At the a calculation of Ce³⁺'s light (r2SCAN+U ΔSCF and a learned potential's force constants) level, GdLiN<sub>4</sub>Si<sub>2</sub> in I-4 shows a Ce³⁺ emission bandwidth at 300 K (each of the two bands) of 161 meV. According to a calculation of Ce³⁺'s light (PBEsol ΔSCF and a learned potential's force constants), Al<sub>4</sub>Gd<sub>3</sub>NO<sub>11</sub>Si in F222 (site: Gd4) has a Ce³⁺ emission bandwidth at 300 K (each of the two bands) of 278 meV.